Simulation summary

Q: What does MACE-MPA-0 (machine-learned potential) give for GeSi₅Sn₂ (P3m1, no. 156) ([112̄0] axis strained uniaxially by +1%)?
A: The atomic volume is 24.5 Å^3/atom.

Q: What does LDA give for Rb₃ZnCl₅ (rubidium zinc chloride) (I4/mcm, no. 140) (remark: doubtful)?
A: The harmonic mean of the directional hole effective masses is 2.574 m_0.

Task: estimate the LDA result for CdCl2 (R-3m).
Answer: calculated energy band gap 3.12 eV
As measured, it has a band gap of 6.4 eV (single crystal, near-normal-incidence reflectance).

Q: What does LDA give for Cd5Se4Te (I-4m2)?
A: The softest optical mode frequency at q = 0 (negative if unstable) is 23.31 1/cm.

Q: What does r2SCAN give for Cu2AuBi (F-43m)?
A: The E_form is 0.34 eV/atom.

Task: estimate the LDA result for ZrTiN₂ (zirconium titanium nitride) (P6̄m2, no. 187).
Answer: electronic density of states near the Fermi level (within about 0.2 eV) 0.264 states/eV per atom

Q: What does PBEsol give for Ti₄C₃ (titanium carbide) (R3m, no. 160) ([0001] axis strained uniaxially by -2%)?
A: The ⟨ε⊥⟩ is 0.341 %.

Task: estimate the PBE result for HfZr₂WC₄ (hafnium zirconium tungsten carbide) (Cm, no. 8) ([001] axis strained uniaxially by +1%).
Answer: calculated energy band gap 0.00 eV

Task: estimate the PBE+D3 result for GeO₈Si₃ (Cmmm, no. 65) (+3% (001) biaxial strain, out-of-plane dimension fixed).
Answer: calculated energy band gap 3.35 eV

Task: estimate the SevenNet-0 (machine-learned potential) result for CaMgFeH6 (F-43m) (-1.5% biaxial strain in the (110) plane).
Answer: E(ε) − E(0) -0.250 meV/atom and average in-plane stress (σxx + σyy)/2 (tensile > 0) -1.049 GPa

Task: estimate the PBE result for As₅Ga₄Sb (Cm, no. 8).
Answer: E_form -0.21 eV/atom

Task: estimate the HSE06@PBE result for MgGeSn4O6 (P4mm) (at 4.5 GPa).
Answer: calculated minimum vertical band gap 1.706 eV

Q: What does PBEsol give for LiCrO₂ (lithium chromium oxide) (C2/m, no. 12)?
A: The largest single-site spin moment (m_max) is 2.606 μ_B.
As measured, LiCrO2 (R-3m) has an ordered moment of 2.68 μB (for Cr, neutron diffraction).

Q: What does PBE give for GeNiSiTi (Pm, no. 6)?
A: The atomic volume is 14.6 Å^3/atom.

Task: estimate the HSE06 result for a two-dimensional structure of GaS (gallium sulfide).
Answer: IP 6.77 eV

Task: estimate the MACE-MPA-0 (machine-learned potential) result for pyrite-type O₂Sn (Pa3̄, no. 205).
Answer: atomic volume 11.4 Å^3/atom
Measurements on O2Sn (P42/mnm) find a volume of 11.92 Å³/atom (diffraction).

Task: estimate the LDA result for MgZn₃O₄ (magnesium zinc oxide) (P3m1, no. 156).
Answer: atomic volume 11.6 Å^3/atom

Task: estimate the PBEsol result for C₂NbSi (R3m, no. 160).
Answer: electronic density of states near the Fermi level (within about 0.2 eV) 0.470 states/eV per atom and mean Fermi velocity ⟨vF⟩ 3.320 10⁵ m/s

Q: What does PBE give for intermetallic Fe₄Pt₃Pd (Cmmm, no. 65) (+1% isotropic strain within the (010) plane)?
A: The largest Pd–ligand distance in the first coordination shell is 2.750 angstrom and the (010) out-of-plane strain is -0.577 %.

Task: estimate the PBE result for LaLuAl₂O₆ (lanthanum lutetium aluminum oxide) (I4̄2m, no. 121).
Answer: E_form -3.28 eV/atom

Q: What does PBEsol give for gamma-MgH2 (Pbcn) (started as Pca21)?
A: The atomic volume is 9.8 Å^3/atom.
In experiments on MgH2 (P42/mnm), the volume is 10.27 Å³/atom (diffraction).

Task: estimate the GFN1-xTB (tight binding) result for beta-N₄Si₃ (P6₃/m, no. 176) (+2% isotropic strain within the (112̄0) plane).
Answer: atomic volume 11.6 Å^3/atom
In experiments on unstrained N4Si3 (P63/m), the volume is 10.39 Å³/atom (150 K, diffraction).

Q: What does GFN1-xTB (tight binding) give for S₃Se₅W₂Zr₂ (P3m1, no. 156) (remark: doubtful: it relaxed to a cell whose proportions differ from the given one's by over 8%)?
A: The atomic volume is 20.3 Å^3/atom.

Q: What does PET-MAD-S 1.6 (machine-learned potential) give for rock-salt LaS (Fm3̄m, no. 225)?
A: The atomic volume is 25.6 Å^3/atom.
Experiment gives it a volume of 24.24 Å³/atom (diffraction).

Q: What does GW (G0W0 from LDA) give for HfZrO₄ (hafnium zirconium oxide) (P4̄m2, no. 115)?
A: The calculated energy band gap is 6.11 eV.

Q: What does PBEsol give for HfO₈SiZr₂ (Pmmm, no. 47)?
A: The atomic volume is 11.5 Å^3/atom.

Task: estimate the HSE06@PBE result for GaAl2As3 (P3m1) (on the lattice of GaAl2P3).
Answer: calculated minimum vertical band gap 2.649 eV

Task: estimate the PBE+U result for Rb₂CoZnF₆ (rubidium cobalt zinc fluoride) (P4/mmm, no. 123).
Answer: atomic volume 14.7 Å^3/atom

Task: estimate the r2SCAN+rVV10 result for ISbW (P6̄m2, no. 187).
Answer: electronic density of states near the Fermi level (within about 0.2 eV) 0.881 states/eV per atom

Q: What does LAK give for intermetallic Fe₂CoNi (Pmmm, no. 47)?
A: The net magnetization is 2.01 Bohr magnetons per atom.

Task: estimate the rigid-ion Morse (force field) result for LiNbO3-type MnO₃Sn (+2% isotropic strain within the (0001) plane).
Answer: E(ε) − E(0) 8.238 meV/atom and average in-plane stress (σxx + σyy)/2 (tensile > 0) 5.512 GPa

Task: estimate the PET-OMAD-S (machine-learned potential) result for phenacite-type Ge₃N₄ (-1% isotropic strain within the (0001) plane).
Answer: E(ε) − E(0) 3.125 meV/atom and average in-plane stress (σxx + σyy)/2 (tensile > 0) -4.086 GPa